Simulation summary

compound & symmetry & system & expt. & functional & remark & result \\
\hline
Cs2Ag3ZrF12 & #5 & - & - & r²SCAN & - & m_net per magnetic atom (spins free to rotate) 0.00 μB \\
LaMn2N2(0001) surface & #164 & - & - & r²SCAN & - & surface energy σ 1.53 J/m² \\
MgInSi & #11 & - & - & r²SCAN & - & formation energy per atom -0.03 eV/atom \\
Cr2GaGe & #140 & - & - & r²SCAN & - & site magnetic moment (max.) 3.28 μB; saturation magnetization 0.00 T; absolute value of the spin polarization at E_F 0.00 %; FM stabilisation energy against the most favourable competing order -234 meV per magnetic atom \\
thortveitite-type indium pyrosilicate & - & - & - & DD-r2SCANH with spin-orbit coupling & - & calculated bandgap 6.38 eV \\
Cr3ReO8 & #164 & - & - & r²SCAN & - & atomic volume 10.0 Å^3/atom \\
NaSrCd2GeBi & P21/m & - & - & r²SCAN & - & shear elastic modulus 20 GPa; elastic modulus 52 GPa \\
IrAg & #10 & spin-paired calculation & - & r²SCAN & - & atomic volume 15.7 Å^3/atom \\
Sr3RuSb3 & Cmce & - & - & r²SCAN & - & net spin moment 0.00 μB/atom \\
FeCo5Ga6 & #71 & - & - & r²SCAN & - & site magnetic moment (max.) 1.65 μB; saturation magnetization 0.00 T; absolute value of the spin polarization at E_F 0.00 % \\
SnV2O5 & #14 & - & - & r2SCAN+U+rVV10 & - & mass density 5.79 g/cc; energy above the lowest-energy combination of other phases 11 meV atom⁻¹ \\
trivanadium heptaoxide & #15 & - & - & r²SCAN & the magnetic order is undecided & site magnetic moment (max.) 0.39 μB; saturation magnetization 0.10 T; FM stabilisation energy against the most favourable competing order 0.0 meV per magnetic atom \\
ZrTiGe2N5 & #11 & - & - & r²SCAN & - & atomic volume 11.9 Å^3/atom \\
Sr2Al2O5 & Cc & - & - & r²SCAN & - & atomic volume 13.6 Å^3/atom \\
Ti2Zn3Si & #25 & - & - & r²SCAN & - & mass density 6.02 g/cc; energy above the lowest-energy combination of other phases 65 meV atom⁻¹; E_coh 3.44 eV/atom; DOS at E_F 0.57 per eV per atom \\
BiPtS3 & P3 & - & - & PET-MAD, harmonic, on a structure that the potential relaxed and DFT didn't & - & wavenumber of the lowest-lying q = 0 optical phonon computed with an ML potential (negative for an unstable mode) 6 1/cm; maximum phonon frequency at Γ from a machine-learned interatomic potential (no NAC) 355 1/cm; lowest cell-doubling zone-boundary phonon frequency (MLIP, imaginary modes shown as negative) 2 1/cm; most negative phonon frequency (MLIP, 0 if no imaginary modes) 0 1/cm; highest phonon frequency from a machine-learned interatomic potential 362 1/cm; average phonon frequency from a machine-learning interatomic potential 187 1/cm \\
W4O11I2 & #15 & - & - & r2SCANh & - & calculated smallest direct gap 0.89 eV; calculated band gap in the presence of spin-orbit coupling 0.76 eV; mass density 6.56 g/cc; energy above the lowest-energy combination of other phases 9 meV atom⁻¹ \\
tetragonal spinel cupric chromite & - & - & bulk modulus 152 GPa (powder, 300 K, diamond-cell X-ray diffraction in helium) & r2SCAN+U & - & bulk modulus B_0 189 GPa \\
CuIn2Ge2N5 & #1 & - & - & r²SCAN & - & mass density 6.60 g/cc; energy above the lowest-energy combination of other phases 66 meV atom⁻¹; E_coh 4.09 eV/atom; DOS at E_F 0.05 per eV per atom \\
Na2In3Bi3 & P3m1 & - & - & GGA-PBEsol & - & formation energy per atom -0.12 eV/atom \\
praseodymium(III) hydride & #58 & - & - & r²SCAN & - & atomic volume 10.5 Å^3/atom \\
tellurium disulfide & #164 & spin-paired calculation & - & r2SCAN+rVV10 & - & formation energy per atom 0.09 eV/atom \\
Ni5SnO4(BO3)2 & #14 & - & - & r2SCAN+U & - & maximum spin polarization of the current over all directions 0.00 %; max. AM spin splitting 0.00 eV; avg. altermagnetic splitting ΔE_avg 0.000 eV; energy gain of the most stable altermagnetic configuration over the lowest non-altermagnetic one -1.2 meV per magnetic atom \\
BiTi2O6 & P-1 & - & - & r2SCAN+rVV10 & - & atomic volume 11.7 Å^3/atom \\